DFT results

formula & symmetry & system & functional & remark & result & measured \\
\hline
Hf2MoN3 & Immm & at 12 GPa & r2SCAN & - & volume 10.7 Å³ per atom & - \\
In$_{4}$GaP$_{5}$ & Imm2 & -3.6% strain along [001], no Poisson relaxation & LAK & - & hole eff. mass (directional harmonic avg.) 0.268 m0 & - \\
CuAu-ordered InGaP$_{2}$ & P-4m2 & - & GFN1-xTB (tight binding) & - & single-crystal elastic constant C44 42.20 GPa; Poisson's ratio (Hill) 0.306; calculated Vickers hardness (empirical relation) 4.871 GPa; aggregate compressional wave velocity V$_{P}$ 5.205 km/s; polycrystalline transverse sound velocity 2.754 km/s; θ$_{D}$ from the mean sound velocity 317.5 K & - \\
GeSiO$_{4}$ & P2$_{1}$ & (001) plane strained biaxially by +1.5% & PET-OMat-S+D3(BJ) (machine-learned potential) & - & volume 14.5 Å³ per atom & - \\
Ba$_{4}$Bi$_{3}$ & I-43d & (111) plane strained biaxially by +1.5% & TPSS & doubtful & average DOS within approximately ±0.4 eV of the Fermi level 0.633 states/eV per atom & - \\
YGaN2 & R-3m & - & LAK & - & hole eff. mass (directional harmonic avg.) 0.736 m0 & - \\
BaMn$_{2}$As$_{2}$ & I4/mmm & (110) plane strained biaxially by +2% & SevenNet-0 (machine-learned potential) & - & E$_{strain}$ 4.160 meV/atom; average in-plane stress (σ$_{xx}$ + σ$_{yy}$)/2 (tensile > 0) 1.516 GPa & - \\
Si9Ge3N16 & P1 & -1.5% biaxial strain in the (100) plane & r2SCAN & - & softest optical mode frequency at q = 0 (negative if unstable) 157.2 cm⁻¹; average high-frequency dielectric constant 4.171; long-wavelength index of refraction (isotropic average) 2.042 & - \\
H$_{4}$FePtO$_{4}$ & P2/m & - & optB86b-vdW & - & net spin moment 0.23 μB/atom & - \\
CuInO$_{3}$ & R3m & - & r2SCAN & - & theoretical band-gap energy 0.00 eV & - \\
1T-TiSe$_{2}$ & P-3m1 & P = 2 GPa & vdW-DF-C09 & - & volume 20.2 Å³ per atom & TiSe2 (P-3m1) at ambient pressure: volume = 21.60 Å³/atom (diffraction) \\
In$_{3}$GaPSb$_{2}$As & Pmm2 & - & PET-OMat-S (machine-learned potential) & - & softest optical mode frequency at q = 0 (negative if unstable) 42.99 cm⁻¹ & - \\
Mg4Co3Ni5 & P63/mmc & - & PBE & - & volume 13.1 Å³ per atom & - \\
Li$_{8}$GeO$_{6}$ & R-3 & (0001) biaxial strain, ε$_{∥}$ = +1.6%, ε$_{⊥}$ = 0 & GLLB-SC & - & CBM effective mass 0.72 m0 & - \\
Ge$_{2}$Si$_{3}$C$_{3}$Sn$_{2}$ & P3m1 & - & rVV10 & - & theoretical band-gap energy 0.00 eV & - \\
SnSi$_{11}$ & C222 & (001) plane strained biaxially by -0.75% & r2SCAN & doubtful & E$_{strain}$ 1.331 meV/atom & - \\
L10 CoPt & P4/mmm & - & PBEsol & - & average DOS within approximately ±0.2 eV of the Fermi level 1.160 states/eV per atom; mean Fermi speed 3.691 10⁵ m/s; spin polarization near the Fermi level -67.27 %; maximum atom-resolved spin moment 1.995 μ_B & ordered moment = 1.7 μB (for Co, on a powder) \\
normal spinel Mg$_{2}$TiO$_{4}$ & Fd-3m & P = 7.5 GPa & PBE & - & volume 10.3 Å³ per atom & - \\
InF$_{3}$ & Pm-3m & - & vdW-DF2 & without LO-TO splitting & highest phonon wavenumber at q = 0 (without LO–TO splitting) 471 cm⁻¹ & - \\
K$_{2}$NaCl$_{3}$ & P-3m1 & (0001) plane strained biaxially by -1.2% & PBEsol & - & average high-frequency dielectric constant 2.415; long-wavelength index of refraction (isotropic average) 1.554; linear birefringence (e-ray index minus o-ray index) 0.006 & - \\
Ti$_{2}$NiCu & P2$_{1}$/m & - & r2SCAN & - & average DOS within approximately ±0.2 eV of the Fermi level 0.667 states/eV per atom & - \\
GeSiCSn & Pm & (010) plane strained biaxially by -1.5% & PBEsol & - & maximum distance from Si to its first-shell neighbors 1.884 Å; perpendicular strain ε$_{⊥}$ along the (010) normal 0.894 % & - \\
PdPtTe2 & P-3m1 & at 1 GPa & revPBE & - & average DOS within approximately ±0.2 eV of the Fermi level 0.539 states/eV per atom & - \\
orthorhombic RuB$_{2}$ & - & uniaxial [001] strain of +2% & MACE-MPA-0 (machine-learned potential) & - & softest optical mode frequency at q = 0 (negative if unstable) 147.8 cm⁻¹ & - \\
NaMgF$_{3}$ & Pnma & - & r2SCAN & - & compression modulus 78 GPa & bulk modulus = 75.7 GPa (orthorhombic perovskite, single crystal, 298 K, adiabatic) \\
Mg$_{3}$MnGe$_{2}$O$_{8}$ & P2$_{1}$/c & - & r2SCAN & - & net spin moment 0.36 μB/atom & - \\
Al$_{2}$NP & Pmn2$_{1}$ & - & LDA (VWN) & - & theoretical direct band gap 0.148 eV & - \\
zincblende FeN & - & - & optB88-vdW & without LO-TO splitting & highest phonon wavenumber at q = 0 (without LO–TO splitting) 639 cm⁻¹ & - \\
B20 NiSi & P213 & +2% uniaxial strain along [001] & PBEsol & - & density ρ 6.438 g/cc; mean nearest-neighbour distance 2.345 Å; minimum distance from Si to its nearest neighbors 2.345 Å; maximum distance from Si to its first-shell neighbors 2.443 Å; strain averaged over the two transverse directions -0.818 % & unstrained NiSi (orthorhombic, Pnma): density = 5.97 g/cm³ (calculated from X-ray lattice constants) \\
GeSi$_{4}$C$_{5}$ & I-4 & - & PBEsol & - & enthalpy of formation -0.14 eV/atom & - \\
Li$_{2}$SbNbO$_{6}$ & R-3 & uniaxial [0001] strain of +1.5% & LDA & - & theoretical band-gap energy 2.74 eV & - \\
cubic antiperovskite Li$_{3}$OCl & - & - & PBE+D3 & - & volume 11.3 Å³ per atom & - \\